crystal	symmetry	system	lab value	functional	remark	result
r-BN	R3m	sheet, 3 layers	-	LDA	doubtful	ionization energy 6.1 eV
ordered Ga0.5Al0.5As	#156	(11-20) face, film 8.0 angstroms in thickness	-	r2SCAN	-	mean distance to the nearest neighbour 2.420 Å; distance between the film's outermost nuclei 6.429 Å; shortest distance between two atoms 2.398 Å
rhombohedral antimony triselenide	-	neutral interstitial H atom (H_i), Se-rich environment, 35 atoms per supercell	-	r2SCAN+D3(BJ)	doubtful: it includes the strain energy of another functional's geometry	defect formation energy 1.3 eV
ordered Hf0.5Ti0.5C	#12	-	-	PBEsol	-	energy of formation -0.9 eV/atom
NbMoSe4	P-3m1	neutral Se vacancy (site 3 of 4), 36-atom cell, from the pure elements	-	PBE+D3(BJ)	-	defect formation energy 2.7 eV
PbGeO4	#65	(010) face, film 13.7 angstroms in thickness	-	PBE	-	ionization energy 7.4 eV
In6P3As2Sb	#1	neutral In self-interstitial (In_i), 24-atom cell, chemical potentials of the pure elements	-	LDA	doubtful: it includes the strain energy of another functional's geometry	defect formation energy 2.3 eV
zinc blende ZnSe	-	(110) face, film 8.0 angstroms in thickness	electron affinity 4.12 eV ((110) face, photoemission ionisation energy minus band gap)	revPBE+D3(BJ)	-	electron affinity 3.5 eV
ordered Hf0.8Zr0.2Se2	#12	sheet, 2L	-	LDA	doubtful	mean electron mass 0.36 m_e
Si7Ge	P-43m	-	-	PBE	-	volume 21 Å³/atom
RuTiCa2Ba2O8	#38	-	-	PBEsol	doubtful: it includes the strain energy of another functional's geometry	energy of formation -2.6 eV/atom
CaMg3Cl8	C2/m	-	-	PBE+D3(BJ)	-	mean electronic relative permittivity 2.868; long-wavelength refractive index (mean over directions) 1.694
Ga2In2PAs3	#8	(010) face, film 8.2 angstroms in thickness	-	PBEsol	-	ionization energy 5.0 eV
In2Ga2PSb3	R3m	-	-	PBEsol	-	energy of formation 0.0 eV/atom
rutile iridium dioxide	-	-	-	LDA	-	density of states within about 0.2 eV of the Fermi level 0.446 states/eV per atom
TiGeSi2O8	#5	-	-	PBEsol	doubtful	hole mass (harmonic mean over directions) 2.451 m_e
PbYPS	#123	neutral S-on-P antisite defect (SP), 32 atoms/cell	-	PBEsol	-	density of states within about 0.4 eV of the Fermi level 0.125 states/eV per atom
marcasite FeS2	Pnnm	(010) surface, 8.1 Å film	-	PBE	doubtful	electron affinity 4.8 eV
NiCo	#123	(110) face, film 3.5 angstroms in thickness	-	PET-OMat-S (machine-learned potential)	-	surface energy 2.4 J/m2
ZnCd3SeS3	#25	-	-	PBE	-	energy of formation -0.7 eV/atom
dhcp copper	-	(10-10) face, film 4.5 angstroms in thickness	Cu (Fm-3m): mean surface energy 1.67 J/m² (near melting point)	EAM (force field)	-	surface energy 1.6 J/m2
yttrium indium oxide (YInO3)	#6	-	-	LDA	doubtful: it includes the strain energy of another functional's geometry	energy of mixing from Y2O3 and In2O3 in the P21/m structure 25.55 meV/atom
rock salt tantalum monocarbide	-	(001) face, film 4.5 angstroms in thickness	work function 4.3 eV ((001) face, experiment quoted from Aizawa)	PBE	-	work function 3.3 eV
SnO	Pmn21	sheet, 2 layers	SnO (P4/nmm): optical gap 4.2 eV (nanostructure, 1 layer, electron energy-loss onset)	PBE+D3	-	calculated band gap 1.9 eV
SnSSe	P3m1	sheet, 2 layers	-	LDA	-	ionization energy 6.4 eV
calcium chromate (CaCrO4)	#141	-	volume 13.89 Å³/atom (diffraction)	TPSS	-	volume 14 Å³/atom
InKTe2	#140	(101) face, film 11.4 angstroms in thickness	-	RPBE+D3	doubtful: it includes the strain energy of another functional's geometry	surface energy 0.4 J/m2
MoSeTe	#62	sheet, 1 layer thick	-	LDA	doubtful	density of states within about 0.2 eV of the Fermi level 0.187 states/eV per atom
ordered HgS0.2Se0.8	#160	(11-20) face, film 4.3 angstroms in thickness	-	LDA	-	calculated band gap 1.1 eV
Al2YLaO6	#155	neutral Al monovacancy (VAl), 40-atom cell, chemical potentials of the pure elements	-	PBEsol	doubtful: it includes the strain energy of another functional's geometry	defect formation energy 12.0 eV
BiRu3Hf3As2	#143	neutral As monovacancy (VAs) (next to 6 Hf and 3 Ru), 27 atoms/cell	-	PBEsol	-	mean outward shift of the defect site's first shell of neighbours -0.193 Å; largest shift of a host atom 0.423 Å
ZnTe	F-43m	Ag substituting for Zn, 1 in 16	-	r2SCAN	-	lattice constant a 6.123 Å; mean distance from the doped site to its 4 nearest neighbours 2.735 Å; change in volume per atom 0.422 %